Simulation summary

When O6 Si1 Zr2 [C2/c] is calculated with DFT (PBE), the atomic volume is 12.2 Å3/atom.
We ran r2SCAN meta-GGA on Mn2 Th1 Zn2 [I4/mmm] and found that its atomic volume is 19.3 Å3/atom.
When P1 V2 [Pmmn] is calculated with DFT (PBEsol), the atomic volume is 12.3 Å3/atom.
When Au1 Cl4 Rb1 [C2/c] is calculated with DFT (PBE), the atomic volume is 32.8 Å3/atom. When it is measured, the volume is 29.33 Å³/atom (diffraction).
We ran r2SCAN meta-GGA on Ba2 Fe1 Ge4 Mn3 [P42/nnm] and found that its atomic volume is 22.0 Å3/atom.
When γ-Nb4N3 [I4/mmm] is calculated with r²SCAN+rVV10, the atomic volume is 11.8 Å3/atom.
When Ga3 Y1 [Pm-3m] is calculated with r2SCAN meta-GGA, the atomic volume is 19.1 Å3/atom.
We ran r²SCAN+rVV10 on Ba3 Cd2 Sb2 Te2 [R-3m] and found that its atomic volume is 36.9 Å3/atom.
When Bi1 Cu1 F6 [R-3] is calculated with r2SCAN meta-GGA, the atomic volume is 11.1 Å3/atom.
When Au1 Br2 Cl2 Tl1 [C2/c] is calculated with r²SCAN+rVV10, the atomic volume is 28.6 Å3/atom.
When Ca2 Cr1 O6 Sb1 [P-31c] is calculated with r²SCAN+U, the atomic volume is 12.5 Å3/atom.
We ran r²SCAN+rVV10 on I6 Na2 Pt1 [P-31m] and found that its atomic volume is 34.6 Å3/atom.
When jadeite (NaAlSi2O6) [C2/c] is calculated with DFT (PBE), the atomic volume is 10.4 Å3/atom. As measured, it has a volume of 10.03 Å³/atom (122 K, diffraction).
When Ga2 S4 Sr1 [I-4] is calculated with r²SCAN+rVV10, the atomic volume is 23.9 Å3/atom.
We ran r²SCAN+rVV10 on Rb2VCl4F2 [C2/m] and found that its atomic volume is 24.3 Å3/atom.
When EuCN2 [R-3m] is calculated with r²SCAN+rVV10, the atomic volume is 16.3 Å3/atom.
We ran HSE06 hybrid DFT on HfAs2O7 [R-3] and found that its atomic volume is 17.4 Å3/atom.
We ran DFT (PBE) on Rb2 S3 Zr1 [Cmcm] and found that its atomic volume is 31.9 Å3/atom.
When Cu1 Fe1 S2 [Cm] is calculated with r2SCAN meta-GGA, the atomic volume is 18.1 Å3/atom. Measurements on Cu1 Fe1 S2 (I-42d) find a volume of 18.22 Å³/atom (diffraction).
We ran r2SCAN meta-GGA on As1 Co1 Li1 Mn1 [F-43m] and found that its atomic volume is 11.9 Å3/atom.
When Cs3 F10 Ni2 [Pmmm] is calculated with r²SCAN+U, the atomic volume is 22.5 Å3/atom.
We ran r²SCAN+U on Cr1 O4 Re1 [I41md] and found that its atomic volume is 10.5 Å3/atom. Experiment gives Cr1 O4 Re1 (C2/m) a volume of 10.23 Å³/atom (diffraction).
When C6 Fe1 N6 Tl2 Zn1 [Fm-3m] is calculated with r²SCAN+rVV10, the atomic volume is 16.8 Å3/atom.
When Al1 Cs1 O2 [Cmce] is calculated with DFT (PBE), the atomic volume is 19.5 Å3/atom. As measured, Al1 Cs1 O2 (Fd-3m) has a volume of 16.60 Å³/atom (diffraction).
We ran r2SCAN meta-GGA on CsGaTe2 [I-42d] and found that its atomic volume is 40.1 Å3/atom. When CsGaTe2 (C2/c) is measured, the volume is 38.40 Å³/atom (diffraction).
We ran r2SCAN meta-GGA on CoB2O4 [C2/c] and found that its atomic volume is 7.8 Å3/atom.
We ran vdW-DF-cx on O5 Pb2 Ti1 Zn1 [P4mm] and found that its atomic volume is 13.9 Å3/atom.
We ran r2SCAN meta-GGA on Pd1 Si3 Sr1 [I4mm] and found that its atomic volume is 18.6 Å3/atom.
When Li2 S1 Se2 Zr1 [Immm] is calculated with HSE06 hybrid DFT, the atomic volume is 19.6 Å3/atom.
When Cd1 Mn2 O1 Se2 [I-4m2] is calculated with r²SCAN+rVV10, the atomic volume is 20.1 Å3/atom.
When Al2 Lu1 Zn2 [Cmmm] is calculated with r2SCAN meta-GGA, the atomic volume is 17.1 Å3/atom.
When La2NiCrO6 [P63/mmc] is calculated with r²SCAN+rVV10, the atomic volume is 12.1 Å3/atom.